Simulation summary

Compound, Space group, System, experimental value, Functional, Remark, Result
O4 Sn1 Zr1, Cmmm, -, -, r2SCAN+rVV10, -, electron band mass 0.41 m0
Ga1 S2 Tb3(103), Immm, -, -, r2SCAN, -, surface energy 0.9 J/m^2
Cu4 Hf3 Si4, Immm, -, -, r2SCAN, -, calculated density 9.38 g/cc; formation energy with respect to competing phases 2 meV atom⁻¹; cohesive energy 5.38 eV atom⁻¹; electronic density of states at the Fermi level N(EF) 0.40 per eV per atom
Al1 Cl3, C2/m, -, -, r2SCAN+rVV10, -, modulus of elasticity in shear 14 GPa; elastic modulus (E) 36 GPa
natroxalate (Na2C2O4), -, -, "formation enthalpy = -1318 kJ/mol, or -1.7075 eV/atom (298 K)", r2SCAN+rVV10, -, heat of formation -1.7 eV atom⁻¹
Ga2 Si1 Ta5, I4/mcm, -, -, r2SCAN, -, heat of formation -0.4 eV atom⁻¹
Al2 O5 Sr2, Ima2, -, -, HSE06, -, "calculated smallest direct band-gap energy Eg,dir 4.56 eV"
Hf3Pb, I4/mmm, (001) surface, -, r2SCAN, -, surface energy 1.6 J/m^2
high-temperature BaGeO3(001), -, -, -, r2SCAN, -, VBM depth below vacuum 5.4 eV
X2-Y2SiO5, C2/c, -, "shear modulus = 47 GPa (X2, ceramic), Young's modulus = 123 GPa (X2, ceramic)", r2SCAN, -, modulus of elasticity in shear 63 GPa; elastic modulus (E) 155 GPa
Cr(321), Im-3m, -, "Cr (Im-3m): mean surface energy = 2.3 J/m² (solid-vapor, at the melting point)", r2SCAN, -, surface energy 3.0 J/m^2
Bi1 O4 Te1, Cc, -, -, "the study of doping limits (r2SCAN, against HSE06's band edges)", -, p-type Fermi-level pinning energy above the valence-band maximum 1.50 eV
Cu1 Ga3 Sc2, Pmm2, -, -, r2SCAN, -, modulus of elasticity in shear 66 GPa; elastic modulus (E) 160 GPa
Ta3Nb2B6, Cmmm, (111) surface, -, r2SCAN, -, surface energy 3.0 J/m^2
Ba1 Bi1 O3, R3, -, Ba1 Bi1 O3 (C2/m): volume = 16.42 Å³/atom (diffraction), r2SCAN, -, mean atomic volume 18 Å3/atom
Co3Pd, P63/mmc, -, -, r2SCAN, -, calculated density 9.89 g/cc; formation energy with respect to competing phases 24 meV atom⁻¹; cohesive energy 4.56 eV atom⁻¹; electronic density of states at the Fermi level N(EF) 0.44 per eV per atom
Ga1 Si3 Ti2, Amm2, -, -, r2SCAN, -, mean atomic volume 15 Å3/atom
L21 Fe2TaAl, -, -, -, r2SCAN, -, modulus of elasticity in shear 162 GPa; elastic modulus (E) 397 GPa
Cd2 Mg4 N1, I41/amd, -, -, r2SCAN, -, calculated density 4.51 g/cc; cohesive energy 2.30 eV atom⁻¹; electronic density of states at the Fermi level N(EF) 0.286 per eV per atom
Cu2 Ge1 O3, Cc, -, -, DD-r2SCANH with spin-orbit coupling, -, difference between the lowest direct and fundamental band gaps (E_dir − Eg) in DD-r2SCANH 0.14 eV
skutterudite FeSb3, -, -, "bulk modulus = 86 GPa (skutterudite (CoAs3 type), powder, high-pressure XRD)", r2SCAN, -, compression modulus 72 GPa
Ba2 Ir1 Ni1, R3m, -, -, r2SCAN, the magnetic order is undecided, net magnetization 0.2 Bohr magnetons per atom
Hf1 Mg1 O3, R3c, -, -, HSE06, -, "calculated smallest direct band-gap energy Eg,dir 6.94 eV; bandgap calculated with spin–orbit coupling (SOC) 6.90 eV"
H1 Sb2 Zr2, C2/m, -, -, r2SCAN+rVV10, -, compression modulus 103 GPa
In17CrMo3O36, P1, -, -, r2SCAN, -, calculated density 6.85 g/cc; formation energy with respect to competing phases 43 meV atom⁻¹; cohesive energy 4.76 eV atom⁻¹
In1 Sb1 Te1(001), Pnma, -, -, "HSE06, as a correction to r2SCAN+rVV10", -, ionization potential from the HSE06 hybrid functional 5.28 eV; HSE06 electron affinity of the most stable surface 4.26 eV
Cu3 Se4 Si1, I-42m, -, -, r2SCAN+rVV10, -, mean atomic volume 20 Å3/atom
In1 S2 Te1, R-3m, -, -, r2SCAN+rVV10, -, compression modulus 65 GPa
B3 Be3 F4 Na1 O9 Sr3, R3m, -, -, HSE06, -, calculated E_gap 6.8 eV
Cl6 Gd3 N1, P-1, -, -, a calculation of Ce³⁺'s light (PBEsol ΔSCF and a learned potential's force constants), -, width of each of the two Ce³⁺ emission bands at 300 K 268 meV
N2 Y1 Zr1(10-14), R-3m, -, -, r2SCAN, "on (10−14), next to N and Y", DFT-r2SCAN reaction barrier for H2 dissociation from the adsorbed molecular precursor 0.42 eV; dissociative adsorption barrier of gas-phase H2 (r2SCAN) 0.31 eV; r2SCAN dissociative adsorption energy of H2 (adjacent fragments) 0.00 eV; H2 dissociation TS energy (r2SCAN) 0.31 eV
TiNb2B4, Immm, (110) surface, -, r2SCAN, -, surface energy 3.2 J/m^2